Computed values

galena (PbS) in Fm-3m by PBE0 -> calculated band gap 1.65 eV [experiment: band gap = 0.42 eV (NaCl type, 300 K, direct)]
SnSiO4 in P-421m by HSE06@PBE -> calculated band gap 3.97 eV
CrSiTe₃ in R3̄, rhombohedral by HSE06 (remark: doubtful: the step to a band edge, which was taken from another method's bands, may not hold here) -> calculated band gap 0.91 eV [experiment: band gap = 0.4 eV (layered rhombohedral R-3, single crystal, 300 K, UV-visible absorption)]
InGaSeTe in P3m1, trigonal, 2D form, number of layers: 1 by LDA -> calculated band gap 1.78 eV